{"compound": "W₂IrCo₂Si₄", "space_group": "No. 156", "method": "PET-OMat-S (machine-learned potential)", "c44 [GPa]": 74.37, "ν_H": 0.321, "aggregate compressional wave velocity V_P [km/s]": 5.388, "S-wave velocity of the polycrystalline material [km/s]": 2.767, "Debye temperature (elastic) [K]": 375.0}
{"compound": "magnesium aluminate", "space_group": "No. 64", "method": "MACE-MPA-0 (machine-learned potential)", "volume [Å^3/atom]": 11, "measured": "MgAl2O4 (Fd-3m): volume 9.45 Å³/atom (diffraction)"}
{"compound": "TaMoWReSe₈", "space_group": "No. 25", "method": "LDA", "enthalpy of formation [eV per atom]": -0.6}
{"compound": "InAlWSe₆", "space_group": "No. 163", "method": "LDA", "DOS within ~0.4 eV of E_F [states/eV per atom]": 0.491}
{"compound": "sulfur", "space_group": "No. 15", "system": "at 6 GPa", "method": "rev-vdW-DF2", "electron band mass [m₀]": 0.60}
{"compound": "Sr₄MgZn₃", "space_group": "No. 141", "method": "r2SCAN", "ρ_calc [g/cc]": 3.835, "mean nearest-neighbour (NN) spacing [Å]": 3.387, "unit-cell parameter a [Å]": 7.929, "c-axis lattice parameter [Å]": 15.73}
{"compound": "NbSiC₂", "space_group": "No. 160", "system": "on the lattice of TiSiC2", "method": "PBEsol", "theoretical energy gap [eV]": 0.0}
{"compound": "KV2S2O", "space_group": "P4/mmm", "system": "+1.6% biaxial strain in the (001) plane", "method": "PBEsol+DMFT", "largest long-lived d-shell local moment in the paramagnetic state [Bohr magnetons]": 2.079, "largest equal-time local magnetic moment of any d shell [Bohr magnetons]": 2.460}
{"compound": "LuNbCo₄", "space_group": "No. 216", "method": "WC", "DOS within ~0.2 eV of E_F [states/eV per atom]": 1.304}
{"compound": "Zn₂HgSe₃", "space_group": "No. 1", "method": "LDA", "remark": "doubtful: the gap is so narrow that the bands may be inverted", "electron band mass [m₀]": 0.21}
{"compound": "Zr₃Pt₂NiGe₃", "space_group": "No. 156", "system": "on the lattice of Ti3Pt2NiGe3", "method": "HSE06", "theoretical smallest direct gap [eV]": 1.886, "directional harmonic mean hole mass ⟨1/m_h*⟩⁻¹ [m₀]": 0.512}
{"compound": "In4B2Sb3As3", "space_group": "P-4m2", "method": "PET-MAD-S 1.6 (machine-learned potential)", "isotropic shear modulus μ (Hill approximation) [GPa]": 28.32, "Hill Young's modulus E_H [GPa]": 73.84, "c11 [GPa]": 92.84, "c12 [GPa]": 41.65, "c13 [GPa]": 48.13, "c33 [GPa]": 104.9}
{"compound": "TiVCSi", "space_group": "No. 164", "system": "-2.4% uniaxial strain along [0001]", "method": "r2SCAN+rVV10", "DOS within ~0.2 eV of E_F [states/eV per atom]": 0.429, "energy relative to the unstrained structure [meV/atom]": 6.309, "uniaxial normal stress (compression negative) [GPa]": -7.178}
{"compound": "Tl₂SnF₂Cl₄", "space_group": "No. 12", "system": "+2% biaxial strain in the (001) plane", "method": "rev-vdW-DF2", "volume [Å^3/atom]": 25}
{"compound": "Mg₃LaHf₂", "space_group": "No. 123", "method": "PBEsol", "remark": "without LO-TO splitting", "highest Γ-point phonon frequency [1/cm]": 254}
{"compound": "L21 Co₂MnGa", "method": "PBEsol", "net magnetic moment μ [μ_B/atom]": 1.0, "measured": "saturation moment per atom 1.01 μB (L21, spontaneous magnetisation at 4.2 or 5 K)"}